First-principles data

Measurements on Co2B (I4/mcm) find a = 4.997, c = 4.213 Å (tetragonal I4/mcm, 0 K). According to optB88-vdW, dicobalt boride (I4/mcm, tetragonal) has an a-axis lattice constant of 4.946 Å and a unit-cell parameter c of 4.270 Å. In experiments on NiAl (Pm-3m), a = 2.887 Å (B2 (CsCl type), stoichiometric). According to revPBE+D3, B2 nickel monoaluminide (Pm-3m, cubic) has an a-axis lattice constant of 2.841 Å. When HfTe2 (P-3m1) is measured, a = 3.951, c = 6.659 Å (CdI2 type). According to MS2, 1T-HfTe2 (P-3m1) has an a-axis lattice constant of 3.902 Å and a unit-cell parameter c of 6.821 Å. Measurements on VB2 (P6/mmm) find a = 3, c = 3.05 Å (AlB2 type, approximate). According to revPBE+D3, AlB2-type VB2 (P6/mmm) has an a-axis lattice constant of 2.955 Å and a unit-cell parameter c of 2.961 Å. In experiments on PrB6 (Pm-3m), a = 4.13 Å (cubic, X-ray diffraction). At the r2SCAN meta-GGA level, PrB6 (Pm-3m) shows an a-axis lattice constant of 4.140 Å. According to r2SCAN meta-GGA, Tl3CuNb2Se12 (P2_1/c, monoclinic) has an a-axis lattice constant of 9.748 Å, a unit-cell edge length b of 13.576 Å, a unit-cell parameter c of 17.118 Å and a β of 118.14 °. When Ca2Ge (Pnma) is measured, a = 7.734, b = 4.834, c = 9.069 Å (diffraction, on the paper's own axes). At the r2SCAN+rVV10 level, dicalcium germanide (Pnma, orthorhombic) shows an a-axis lattice constant of 7.604 Å, a unit-cell edge length b of 4.819 Å and a unit-cell parameter c of 8.983 Å. Experiment gives EuTe (Fm-3m) a = 6.598 Å (rock salt, bulk). According to AM05, rock-salt europium monotelluride (Fm-3m, cubic) has an a-axis lattice constant of 6.405 Å. As measured, BiSeI (Pnma) has a = 8.697, b = 4.221, c = 10.574 Å (293 K, diffraction, on the paper's own axes). According to DFT (PBEsol), bismuth selenide iodide (Pnma, orthorhombic) has an a-axis lattice constant of 8.633 Å, a unit-cell edge length b of 4.181 Å and a unit-cell parameter c of 10.643 Å. In experiments on Cs3Sb2I9 (P-3m1), a = 8.435, c = 10.39 Å (diffraction). According to vdW-DF2, Cs3Sb2I9 (P-3m1) has an a-axis lattice constant of 8.709 Å and a unit-cell parameter c of 10.787 Å. When OsSi (P213) is measured, a = 4.728 Å (powder). According to r2SCAN+rVV10, B20 osmium monosilicide has an a-axis lattice constant of 4.746 Å. In the lab, SrSeO4 (P21/c) shows b = 7.34 Å (single crystal, single-crystal X-ray diffraction, on the paper's own axes). At the revPBE level, strontium selenate (P2_1/c, monoclinic) shows an a-axis lattice constant of 7.047 Å, a unit-cell edge length b of 7.591 Å, a unit-cell parameter c of 8.882 Å and a β of 126.20 °. Experiment gives HfMo2 (Fd-3m) a = 7.56 Å (C15 Cu2Mg type). According to DFT (PBEsol), HfMo2 (Fd-3m, cubic) has an a-axis lattice constant of 7.496 Å. According to PBE+U, inverse spinel ferrous orthotitanate (Imma, orthorhombic) has an a-axis lattice constant of 5.940 Å, a unit-cell edge length b of 6.013 Å and a unit-cell parameter c of 9.000 Å. As measured, LaTe (Fm-3m) has a = 6.429 Å (NaCl type). According to BLYP, rock-salt lanthanum monotelluride has an a-axis lattice constant of 6.625 Å. As measured, NaBF4 (Cmcm) has a = 6.842, b = 6.272, c = 6.795 Å (293 K, synchrotron powder XRD, on the paper's own axes). At the SCAN level, ferruccite (sodium borofluoride) shows an a-axis lattice constant of 6.725 Å, a unit-cell edge length b of 6.020 Å and a unit-cell parameter c of 6.719 Å. Experiment gives FeF2 (P42/mnm) a = 4.697, c = 3.309 Å (rutile). According to r2SCAN meta-GGA, rutile iron difluoride has an a-axis lattice constant of 4.661 Å and a unit-cell parameter c of 3.339 Å. In the lab, AlOCl (Pmmn) shows a = 3.61, b = 3.62, c = 7.67 Å (diffraction, on the paper's own axes). According to rev-vdW-DF2, aluminum chloride oxide (Pmmn, orthorhombic) has an a-axis lattice constant of 3.161 Å, a unit-cell edge length b of 3.637 Å and a unit-cell parameter c of 7.829 Å. Measurements on V6O13 (C2/m) find a = 11.922, b = 3.68, c = 10.138 Å (on the paper's own axes). According to BLYP, hexavanadium tridecaoxide (C2/m, monoclinic) has an a-axis lattice constant of 12.045 Å, a unit-cell edge length b of 3.692 Å, a unit-cell parameter c of 10.460 Å and a β of 100.72 °. In experiments on Ca(OH)2 (P-3m1), a = 3.584, c = 4.896 Å (CdI2 type). According to MS2, portlandite calcium dihydroxide has an a-axis lattice constant of 3.595 Å and a unit-cell parameter c of 4.844 Å. Measurements on Ni3Si (Pm-3m) find a = 3.5 Å (L1_2). According to vdW-DF-cx, L12 trinickel silicide has an a-axis lattice constant of 3.472 Å. In experiments on KClO3 (P21/m), a = 4.657, b = 5.591, c = 7.099 Å (single crystal, single-crystal X-ray diffraction, on the paper's own axes). At the r2SCAN+rVV10 level, monoclinic potassium chlorate(V) (P2_1/m, monoclinic) shows an a-axis lattice constant of 4.608 Å, a unit-cell edge length b of 5.510 Å, a unit-cell parameter c of 6.705 Å and a β of 106.99 °. When Ni2HfSn (Fm-3m) is measured, a = 6.237 Å (AlCu2Mn type, powder). According to HSE06 hybrid DFT, full-Heusler Ni2HfSn (Fm-3m, cubic) has an a-axis lattice constant of 6.230 Å. In the lab, ZnGa2Se4 (I-4) shows a = 5.496, c = 10.99 Å (defect chalcopyrite, 298 K, structure uncertain). At the LAK level, defect chalcopyrite zinc selenogallate (I-4, tetragonal) shows an a-axis lattice constant of 5.658 Å and a unit-cell parameter c of 11.076 Å.